Computed values

- CaLaAl3O7 (P2_1): r2SCAN meta-GGA electronic part of the relative permittivity at the r²SCAN level 3.13
- Ga2O3 (R-3m): r2SCAN meta-GGA electronic part of the relative permittivity at the r²SCAN level 3.79 [expt.: Ga2O3 (C2/m): electronic permittivity = 3.7 (square of refractive index)]
- SrAgTeF (P4/nmm): r2SCAN meta-GGA electronic part of the relative permittivity at the r²SCAN level 5.70
- IrSiTe (P2_1/c): r2SCAN meta-GGA electronic part of the relative permittivity at the r²SCAN level 16.42
- Pb2O3 (R-3): r2SCAN meta-GGA electronic part of the relative permittivity at the r²SCAN level 5.37
- PbBiCuO2S (P4/nmm): r2SCAN meta-GGA electronic part of the relative permittivity at the r²SCAN level 9.10
- InGeSiSb (Cc): r2SCAN meta-GGA electronic part of the relative permittivity at the r²SCAN level 16.65
- Ga5Al3GeO14 (R3): r2SCAN meta-GGA electronic part of the relative permittivity at the r²SCAN level 3.46
- Zn6O5F2 (I-4m2): r2SCAN meta-GGA electronic part of the relative permittivity at the r²SCAN level 3.81
- Ca5Bi2I4 (P2/m): r2SCAN meta-GGA electronic part of the relative permittivity at the r²SCAN level 5.59
- BaPbScTaO6 (R3m): r2SCAN meta-GGA electronic part of the relative permittivity at the r²SCAN level 5.08
- TlCd3TiTa3O14 (R-3m): r2SCAN meta-GGA electronic part of the relative permittivity at the r²SCAN level 5.53
- NaMgAuSnO4 (P2_1/c): r2SCAN meta-GGA electronic part of the relative permittivity at the r²SCAN level 4.71
- 2H-SnS2 (P-3m1): r2SCAN meta-GGA electronic part of the relative permittivity at the r²SCAN level 6.72 [expt.: electronic permittivity = 7.6 (in the basal plane)]
- KCuU2V2O12 (Pc): r2SCAN meta-GGA electronic part of the relative permittivity at the r²SCAN level 4.77
- ScGeSe3 (P-31m): r2SCAN meta-GGA electronic part of the relative permittivity at the r²SCAN level 7.85
- MgHgSi2N4 (I-4): r2SCAN meta-GGA electronic part of the relative permittivity at the r²SCAN level 5.38
- MgHfN2 (I4_1/amd): r2SCAN meta-GGA electronic part of the relative permittivity at the r²SCAN level 7.45
- scheelite-type PbMoO4: r2SCAN meta-GGA electronic part of the relative permittivity at the r²SCAN level 4.91
- NaAg3Ge2O6 (P6322): r2SCAN meta-GGA electronic part of the relative permittivity at the r²SCAN level 5.40
- h-BN-type MgO: r2SCAN meta-GGA electronic part of the relative permittivity at the r²SCAN level 2.82 [expt.: MgO (phase not stated): electronic permittivity = 2.95 (optical frequencies)]
- CsLiO (P2_1/c): r2SCAN meta-GGA electronic part of the relative permittivity at the r²SCAN level 3.56
- Cs5As3O10 (C2/c): r2SCAN meta-GGA electronic part of the relative permittivity at the r²SCAN level 2.64
- delafossite CuGaO2 (R-3m): r2SCAN meta-GGA electronic part of the relative permittivity at the r²SCAN level 5.46